Simulation summary

compound & space group & system & theory & remark & result & expt. \\
\hline
CoClI & - & sheet & DFT-PBEsol & - & calculated band-gap energy 0.00 eV & - \\
HfSnO$_4$ & I4$_1$/amd & - & DFT-PBE & - & calculated band-gap energy 2.56 eV & - \\
Y$_2$In$_2$AlN$_5$ & Imm2 & 6 GPa & DFT-PBE & - & maximum first-shell bond length around indium 2.416 Å; relative change in volume ΔV/V$_0$ -3.323 % & - \\
Ge$_2$SiN$_4$ & R3m & under biaxial strain of -1.5% in the (0001) plane & PBE+D3 & - & calculated band-gap energy 1.88 eV & - \\
TlGaSeTe & P3m1 & - & PBE+D4 & - & calculated band-gap energy 0.00 eV & - \\
W$_2$Mo$_2$S$_5$Te$_3$ & Cm & under biaxial strain of +1.5% in the (010) plane & PBE+D3(BJ) & - & maximum first-shell bond length around molybdenum 2.735 Å; lattice strain Δd/d$_0$ of the (010) planes -0.342 % & - \\
CuO & P4$_2$/mmc & uniaxial strain ε = +2.4% along [001] & CHGNet 0.3.0 (machine-learned potential) & without LO-TO splitting & ω$_{max}$(Γ) 351 cm^-1 & unstrained CuO (monoclinic tenorite, C2/c): highest zone-centre phonon 633.5 cm⁻¹ (powder, in situ Raman) \\
Pt$_2$HgCoO$_4$ & P2/m & - & DFT-PBEsol & - & heat of formation -0.43 eV per atom & - \\
BiSb & Fm$\bar{3}$m & - & rSCAN & - & cell volume per atom 32.3 Å3/atom & - \\
InS & C2/m & - & PBE+D3(BJ) & - & relative energy E$_{rel}$ (reference: P63/mmc structure) -15.18 meV per atom & - \\
HfTa$_2$Nb$_2$C$_5$ & Cm & - & DFT-PBEsol & - & lattice constant a 10.01 Å; lattice parameter b 4.465 Å; c-axis length 7.076 Å; crystal density 11.67 g/cm3; mean nearest-neighbour distance 2.222 Å; lattice parameter β (conventional cell) 135.0 ° & - \\
Sc$_2$GeHfO$_7$ & Cm & under biaxial strain of -1% in the (001) plane & DFT (r2SCAN) & - & calculated smallest valence-to-conduction band gap at the same k-point 5.182 eV & - \\
SnS$_2$ & Fd$\bar{3}$m & under biaxial strain of +0.5% in the (001) plane & DFT-PBE & - & strain energy per atom 0.242 meV per atom; avg. in-plane stress (+ = tension) 0.308 GPa & - \\
CdO & - & ultrathin sheet, +2.4% in-plane biaxial strain & DFT-PBE & - & electron work function 4.67 eV & - \\
Pb3HfTi2O9 & Cmmm & - & DFT-PBEsol & - & cell volume per atom 12.7 Å3/atom & - \\
TiNbAl2 & Amm2 & - & SCAN & doubtful: it includes the strain energy of another functional's geometry & heat of formation -0.41 eV per atom & - \\
MoWSe4 & - & sheet & PET-MAD-S 1.6 (machine-learned potential) & - & heat of formation -0.67 eV per atom & - \\
Ba$_2$SrTi$_3$O$_9$ & Pm & under biaxial strain of +1.6% in the (001) plane & DFT-PBE & - & effective mass of electrons 0.76 m0 & - \\
HfTi4N5 & R-3m & - & PET-OMAD-S (machine-learned potential) & - & B$_0$ 263 GPa & - \\
MgNiO$_2$ & C2/m & - & DFT (LDA) & not the ground state & maximum local spin moment 1.519 μ_B & - \\
Li$_3$Mg$_3$Ag$_2$ & Amm2 & under biaxial strain of +2% in the (001) plane & PET-OMat-S (machine-learned potential) & - & strain energy per atom 2.220 meV per atom; avg. in-plane stress (+ = tension) 1.017 GPa & - \\
BaSrTi$_2$O$_6$ & P4/mmm & under biaxial strain of -0.5% in the (110) plane & DFT (r2SCAN) & - & effective mass of electrons 0.62 m0 & - \\
NiAs-type AuSn & - & - & DFT-PBE & without LO-TO splitting & ω$_{max}$(Γ) 149 cm^-1 & - \\
KNaH$_2$S$_2$ & Pm & under biaxial strain of -1.5% in the (001) plane & DFT (LDA) & - & calculated smallest valence-to-conduction band gap at the same k-point 2.598 eV & - \\